First-principles data

SrCaCd4Se6 (C2)
functional: r2SCAN
volume: 24.8 Å³ per atom

NbPtSi (P63mc)
functional: LDA
volume: 15.0 Å³ per atom
experiment: NbPtSi (Pnma): volume 15.00 Å³/atom (diffraction)